Benchmark for K3H5P4O14 (C2/c)

Volume
- experiment: 12.66 Å³/atom (diffraction)
- calculated, r²SCAN: 12.58 Å³/atom